Simulation summary

Zn2PCl [P3m1] was studied in PET-OMAD-S+D3(BJ) (machine-learned potential) (remark: without LO-TO splitting), where its top optical phonon equals 381 cm⁻¹.
Al4YLa3O12 [Im-3m] (pressure: 12 GPa) was studied in PET-OMat-S (machine-learned potential), where its volume equals 10.3 Å³ per atom.
Within PBEsol, Si2As2O [Cmc2_1] (-0.75% isotropic strain within the (100) plane) is found to have a hole mass (harmonic mean over directions) of 0.574 m_e, an energy relative to the unstrained cell of 0.451 meV/atom and a mean in-plane stress, positive in tension of -0.406 GPa.
Sn3Ge2SiN8 [Pm] was studied in r2SCAN, where its mean electron mass equals 0.21 electron masses.
Within AM05, Al5InSb6 [P31m] (ε_biax = +2.4% in the (10-10) plane, all other strains zero) is found to have a hole mass (harmonic mean over directions) of 0.134 m_e, an energy relative to the unstrained cell of 12.94 meV/atom and a mean in-plane stress, positive in tension of 2.677 GPa.
Within LDA, tetragonal rutile tin dioxide is found to have a volume of 12.2 Å³ per atom. Experiment gives it a volume of 11.92 Å³/atom (diffraction).
Within rev-vdW-DF2, AlB2P3 [Cmcm] (pressure: 8 GPa) is found to have a density of 3.013 g/cm³, a mean distance to the nearest neighbour of 1.978 Å, a shortest distance from Al to its first shell of neighbours of 2.430 Å, a longest distance from Al to its first shell of neighbours of 2.484 Å and a change in volume of -26.08 %.
2H-tin disulfide [P-3m1] (+0.5% isotropic strain within the (0001) plane) was studied in LDA (remark: without LO-TO splitting), where its top optical phonon equals 333 cm⁻¹. In experiments on unstrained SnS2 (P-3m1), the highest zone-centre phonon is 339 cm⁻¹ (single crystal, room-temperature far-infrared reflectivity).
Ga3InS4 [P3m1] was studied in HSE06@PBE, where its calculated band gap equals 2.18 eV.
Bi2AuAgBa2 [P-6m2] was studied in PET-OMat-S (machine-learned potential), where its shear modulus (Hill average) equals 19.38 GPa, its Young's modulus (Hill average) equals 48.78 GPa, its elastic constant C11 equals 78.68 GPa, its elastic constant C12 equals 28.78 GPa, its elastic constant C13 equals 18.94 GPa and its elastic constant C33 equals 37.26 GPa.
GaBiPbTe4 [I-4m2] was studied in MACE-MPA-0 (machine-learned potential), where its energy of formation equals -0.14 eV per atom.
Within rVV10, Mo3WS8 [P-6m2] (-2.4% isotropic strain within the (0001) plane) is found to have an energy relative to the unstrained cell of 18.24 meV/atom and a mean in-plane stress, positive in tension of -6.809 GPa.
MgO (magnesium oxide) [P4_2/mnm] (lattice fixed to that of ZnO) was studied in PBEsol, where its shear modulus (Hill average) equals 35.82 GPa, its Young's modulus (Hill average) equals 97.47 GPa, its elastic constant C11 equals 128.7 GPa, its elastic constant C12 equals 102.9 GPa and its elastic constant C13 equals 99.45 GPa. In experiments on unstrained MgO (Fm-3m), the shear modulus is 130.8 GPa. In experiments on unstrained MgO (phase not stated), the Young's modulus is 310 GPa (single crystal, 298 K, whisker, along whisker axis).
Within GFN1-xTB (tight binding), In4As3P [P-43m] (+2.25% [001] uniaxial strain, lateral dimensions fixed) is found to have an energy relative to the unstrained cell of 3.039 meV/atom and a uniaxial stress, positive in tension of 1.546 GPa.
α-GaPO4 [P3121] (+1.5% shear strain between [1-100] and [0001]) was studied in PBE, where its calculated smallest direct gap equals 4.516 eV. Experimentally, unstrained GaPO4 (P3121) has a band gap of 7.1 eV.
TiZr3HfN5 [Cm] (+2.4% [001] uniaxial strain) was studied in PBEsol, where its density of states within about 0.2 eV of the Fermi level equals 0.364 states/eV per atom, its energy relative to the unstrained cell equals 6.556 meV/atom and its uniaxial stress, positive in tension equals 7.951 GPa.